Computed values

Within DFT (r2SCAN), VTiC2 (space group R-3m, No. 166) is found to have an ab-plane ρ × λ of 10.66 10⁻¹⁶ Ω m² and a product of resistivity and electron mean free path along the c direction of 9.612 10⁻¹⁶ Ω m². NiO (space group R-3m, No. 166) (-0.75% strain applied along the [11-20] axis) was studied in DD-PBE0, where its net spin moment equals 0.00 Bohr magnetons per atom. GaNiNb (space group F-43m, No. 216) was studied in hybrid DFT (HSE06), where its lattice parameter along the a axis equals 5.696 Å, its ρ_calc equals 7.956 g/cm³, its average distance from each atom to its closest neighbor equals 2.466 Å and its mean separation ⟨d⟩ between niobium and its 4 closest neighbors equals 2.466 Å. Within DFT (r2SCAN), CdSb2 (space group P-3m1, No. 164) is found to have an ab-plane ρ × λ of 13.53 10⁻¹⁶ Ω m² and a product of resistivity and electron mean free path along the c direction of 13.92 10⁻¹⁶ Ω m². As measured, unstrained InCuO2 (3-layer polytype, R-3m) has a highest zone-centre phonon of 678 cm⁻¹ (powder, Raman). delafossite InCuO2 (+0.75% strain applied along the [11-20] axis) was studied in HISS (remark: without LO-TO splitting), where its highest optical phonon frequency at Γ equals 704 cm⁻¹. AuKICl (space group R3m, No. 160) was studied in DFT (LDA), where its electron band mass equals 0.52 m0. Experimentally, unstrained AgAlSe2 (I-42d) has a band gap of 2.55 eV. Within B3PW91, AgAlSe2 (space group P3m1) (-0.5% biaxial strain in the (0001) plane) is found to have a calculated minimum vertical band gap of 2.198 eV. Within hybrid DFT (HSE06), Pt6SiGe (space group I-42m, No. 121) is found to have a formation enthalpy of -0.54 eV atom⁻¹.